DFT results

According to rSCAN, wurtzite cadmium monosulfide (P6_3mc, hexagonal) (+1% uniaxial strain along [1-100]) has a volume per atom of 25.5 Å3/atom. Experiment gives unstrained CdS (P63mc) a volume of 25.12 Å³/atom (diffraction).
At the r2SCAN meta-GGA level, Ga2BAs3 (Imm2, orthorhombic) (on the lattice of Ga2BP3) shows a frequency of the lowest Γ-point optical mode (negative values denote imaginary frequencies) of 71.08 cm⁻¹.